Calculated properties

PET-MAD-S 1.6 (machine-learned potential) run on Cd5PbSSe5 in R3, on the lattice of Cd5HgSSe5 (remark: doubtful: a control may not isolate what it is meant to, or may not be quite as described; without LO-TO splitting) finished: highest optical phonon frequency at Γ = 271 cm⁻¹
PET-MAD-S 1.6 (machine-learned potential) run on Sb2AlAs3 in P-3m1 finished: Voigt–Reuss–Hill shear modulus = 39.15 GPa, Young's modulus (Voigt–Reuss–Hill average) = 98.91 GPa, second-order elastic constant C11 = 117.8 GPa, second-order elastic constant C12 = 40.52 GPa, second-order elastic constant C13 = 49.57 GPa, second-order elastic constant C33 = 111.3 GPa
HSE06+D3(BJ) run on SbP₃O₄F₄ in P1, using the SbAs₃O₄F₄ cell parameters finished: computed minimum direct energy gap = 4.721 eV
HSE06+D3(BJ) run on AsSe₂S₃F in P1 (remark: doubtful: it relaxed to a cell whose proportions differ from the given one's by over 8%) finished: hole eff. mass (directional harmonic avg.) = 0.573 m_e, Voigt–Reuss–Hill shear modulus = 7.59 GPa, Young's modulus (Voigt–Reuss–Hill average) = 19.53 GPa, maximum zone-centre phonon frequency ω_max of the modelled cell = 561.5 cm⁻¹, enthalpy of mixing ΔH_mix from the P1 end members AsS₅F and AsSe₅F = 18.88 meV per atom, Hill-averaged Poisson ratio = 0.287
BEEF-vdW run on TaNbMo in I4/mmm finished: atomic volume = 17.4 A^3/atom
PBEsol run on ordered ZnGePSb₀.₅As₀.₅ in P1, (001) biaxial strain, ε = +2.4% finished: lowest ω_opt(Γ) (< 0 if imaginary) = 69.28 cm⁻¹
HSE06 run on Ta5NbSi4 in P4/m finished: atomic volume = 15.6 A^3/atom
r2SCAN run on BeAg₂SnTe₄ in I4̄ finished: effective mass of electrons = 0.23 m_e
r2SCAN run on KSeO2Br in P21/m finished: computed E_gap = 1.91 eV
WC run on HfZrCN in Pmma (remark: doubtful: it includes the strain energy of another functional's geometry) finished: E_form = -1.34 eV/atom
optB88-vdW run on Ca2TeI2 in R-3m finished: effective mass of electrons = 0.68 m_e
MACE-MPA-0 (machine-learned potential) run on NbRuAl in Cmcm finished: atomic volume = 15.9 A^3/atom
PBEsol run on Mn4AlC in I422 finished: second-order elastic constant C33 = 495.4 GPa, second-order elastic constant C44 = 153.6 GPa, Hill-averaged Poisson ratio = 0.365, speed of sound (longitudinal, polycrystalline) = 7.175 km/s, aggregate shear-wave velocity VS = 3.307 km/s, Debye temperature (elastic) = 518.6 K
r2SCAN run on Mg₆In₂N in Fm3̄m finished: E_form = -0.33 eV/atom
PET-OMat-S+D3(BJ) (machine-learned potential) run on LiBSe2 in I-42d finished: atomic volume = 17.2 A^3/atom
PBEsol run on IrRh2 in P-3m1 finished: electrical resistivity at 300 K = 4.8 micro-ohm cm
HISS run on Ga4AlAs3Sb2 in R3m, -2.4% biaxial strain in the (10-10) plane finished: computed E_gap = 0.69 eV
LDA run on Rb₂BiIO₆ in Fm3̄m finished: atomic volume = 15.1 A^3/atom
PET-OMAD-S (machine-learned potential) run on delta′-Ti2N in I41/amd finished: atomic volume = 12.3 A^3/atom [measured: volume 12.58 Å³/atom (diffraction)]
rVV10 run on ordered TiS₀.₅Se₀.₅Te in Pm, using the Hf₂SSeTe₂ cell parameters finished: lowest ω_opt(Γ) (< 0 if imaginary) = 79.99 cm⁻¹
rVV10 run on aluminium arsenide (AlAs) in P4/nmm finished: atomic volume = 23.4 A^3/atom [measured: AlAs (F-43m): volume 22.67 Å³/atom (diffraction)]
PET-MAD-S 1.6 (machine-learned potential) run on TaNi in P4/nmm, +1.5% biaxial strain in (001), no Poisson relaxation (remark: without LO-TO splitting) finished: highest optical phonon frequency at Γ = 224 cm⁻¹
BLYP run on V₃Nb₃Pt₂ in R32 (remark: doubtful: the average over energy may be far from the value at the Fermi level itself, and can even change the other way) finished: density of states within about 0.2 eV of the Fermi energy = 1.508 states/eV per atom
r²SCAN+D4 run on Li2O in Pnma, +1% uniaxial strain along [010], other dimensions held finished: lowest ω_opt(Γ) (< 0 if imaginary) = 158.5 cm⁻¹, relative permittivity εr (electronic contribution, averaged over directions) = 2.866, directionally averaged long-wavelength refractive index = 1.693 [measured: unstrained Li2O (Fm-3m): electronic permittivity 2.68 (infrared reflectivity); unstrained Li2O (antifluorite (C1), Fm-3m): refractive index 1.644 (at 589 nm)]